Simulation summary

When HfRuCoGa in F-43m is calculated with DFT (PBEsol), the Drude plasma energy (mean over directions) is 1.772 eV, the resistivity times mean free path, ρλ (mean over directions) is 67.75 10⁻¹⁶ Ω m², the Poisson's ratio (Hill average) is 0.295, the longitudinal speed of sound in a polycrystal is 5.314 km/s, the transverse speed of sound in a polycrystal is 2.866 km/s and the elastic Debye temperature is 394.6 K.
In experiments on NbN (Fm-3m), the plasma energy is 8.89 eV (film, Drude-Lorentz fit to a published dielectric function). We ran DFT (PBEsol) on WC-type niobium(III) nitride (shear strain of +4.5% between the [11-20] and [1-100] directions) (remark: doubtful) and found that its Drude plasma energy (mean over directions) is 2.011 eV.
When LaGeAl in P6_3/mmc is calculated with DFT (PBEsol), the Drude plasma energy (mean over directions) is 2.337 eV, the Drude plasma energy (in the basal plane) is 2.541 eV, the resistivity times mean free path, ρλ (mean over directions) is 42.64 10⁻¹⁶ Ω m², the resistivity times mean free path, ρλ (in the basal plane) is 37.30 10⁻¹⁶ Ω m² and the resistivity times mean free path, ρλ (along c) is 59.77 10⁻¹⁶ Ω m².
When YC in R-3m is calculated with r2SCAN meta-GGA (remark: doubtful), the Drude plasma energy (mean over directions) is 3.195 eV and the Drude plasma energy (in the basal plane) is 3.753 eV.
We ran DFT (PBEsol) on Ta2VCN2 in Cm (remark: doubtful) and found that its Drude plasma energy (mean over directions) is 3.493 eV.
When Ba3AlO in Pm-3m is calculated with DFT (PBEsol), the Drude plasma energy (mean over directions) is 3.339 eV, the resistivity times mean free path, ρλ (mean over directions) is 15.64 10⁻¹⁶ Ω m², the Poisson's ratio (Hill average) is 0.289, the longitudinal speed of sound in a polycrystal is 3.556 km/s, the transverse speed of sound in a polycrystal is 1.936 km/s and the elastic Debye temperature is 204.3 K.
When InSn2 in Pnnm (at the lattice parameters of AuSn2) is calculated with DFT (PBEsol), the Drude plasma energy (mean over directions) is 7.258 eV and the resistivity times mean free path, ρλ (mean over directions) is 9.195 10⁻¹⁶ Ω m².
We ran DFT (PBEsol) on ordered In0.5Al0.5Zn in P4/mmm and found that its Drude plasma energy (mean over directions) is 11.00 eV, its Drude plasma energy (in the basal plane) is 11.49 eV, its Drude plasma energy (along c) is 9.950 eV, its resistivity times mean free path, ρλ (mean over directions) is 6.325 10⁻¹⁶ Ω m², its resistivity times mean free path, ρλ (in the basal plane) is 5.780 10⁻¹⁶ Ω m² and its resistivity times mean free path, ρλ (along c) is 7.794 10⁻¹⁶ Ω m².
When TaTiSi in I4/mmm (at the lattice parameters of ZrTiSi) is calculated with DFT (PBEsol) (remark: doubtful), the Drude plasma energy (mean over directions) is 3.809 eV and the Drude plasma energy (along c) is 2.737 eV.
We ran DFT (PBEsol) on LaRu in Pm-3m and found that its Drude plasma energy (mean over directions) is 5.926 eV, its resistivity times mean free path, ρλ (mean over directions) is 8.919 10⁻¹⁶ Ω m², its Poisson's ratio (Hill average) is 0.406, its longitudinal speed of sound in a polycrystal is 3.794 km/s, its transverse speed of sound in a polycrystal is 1.511 km/s and its elastic Debye temperature is 183.4 K.
When BaCoIn3 in Pm-3m is calculated with r2SCAN meta-GGA, the Drude plasma energy (mean over directions) is 2.057 eV and the resistivity times mean free path, ρλ (mean over directions) is 38.78 10⁻¹⁶ Ω m².
We ran r2SCAN meta-GGA on LaTiAlGe2 in I-4m2 and found that its Drude plasma energy (mean over directions) is 2.034 eV, its Drude plasma energy (in the basal plane) is 1.891 eV, its Drude plasma energy (along c) is 2.294 eV, its resistivity times mean free path, ρλ (mean over directions) is 35.94 10⁻¹⁶ Ω m², its resistivity times mean free path, ρλ (in the basal plane) is 39.24 10⁻¹⁶ Ω m² and its resistivity times mean free path, ρλ (along c) is 30.76 10⁻¹⁶ Ω m².